Calculated properties

Ti5O (#15) / HSE (remark: doubtful: it includes the strain energy of another functional's geometry) / formation enthalpy -1.00 eV per atom
CoNi6Sb (P4/mmm), neutral Ni vacancy (next to 4 Co and 8 Ni), 32-atom cell / PBEsol+DMFT / maximum long-time d-shell magnetic moment in the paramagnetic phase 1.512 Bohr magnetons / highest instantaneous on-site magnetic moment of the d electrons 1.833 Bohr magnetons
AsSe2 (C2/m), sheet, 3 layers / vdW-DF2 / direction-averaged hole mass m_h (harmonic mean) 0.300 m_e
GaAl5N5P (#146) / PET-OMat-S+D3(BJ) (machine-learned potential) / VRH shear modulus G 93.07 GPa / Young's modulus (Voigt–Reuss–Hill average) 234.9 GPa / second-order elastic constant C11 301.4 GPa / second-order elastic constant C12 115.8 GPa / second-order elastic constant C13 81.42 GPa / second-order elastic constant C33 319.7 GPa
Mn3N, (11-20) surface slab, around 8 angstroms thick, outermost manganese swapped out for rhenium / HSE / density of states N(E) averaged over approximately E_F ± 0.2 eV 0.607 states/eV per atom
K6O2Se (#162), (11-20) slab, d_slab = 3.4 Å / r²SCAN / electron affinity (EA) 1.23 eV
GaSc4C2Sb (#187), (11-20) slab, d_slab = 5.0 Å / r2SCAN+SOC (remark: doubtful: it includes the strain energy of another functional's geometry) / γ_surf 1.54 J/m²
wurtz-stannite CdAg2SiS4, Se_S defect (site 1 of 3), sublattice concentration 1/16 / HSE (remark: doubtful: it includes the strain energy of another functional's geometry) / substitution energy E_sub 0.21 eV
Zr2BiLiO6 (#146) / r²SCAN / formation enthalpy -2.81 eV per atom
Mn2As2O7 (C2/m) / DFT-LDA (remark: not the ground state) / atomic volume 12.1 A^3/atom [measured: volume = 12.57 Å³/atom (295 K, diffraction)]
Zn3MgSe3Te (#156), Sb_Te defect, sublattice concentration 1/4 / r2SCAN+D4 (remark: doubtful: it includes the strain energy of another functional's geometry) / substitution energy E_sub 1.51 eV
fluorite-type Sn2Pt (#225) / vdW-DF-cx / density of states N(E) averaged over approximately E_F ± 0.4 eV 0.354 states/eV per atom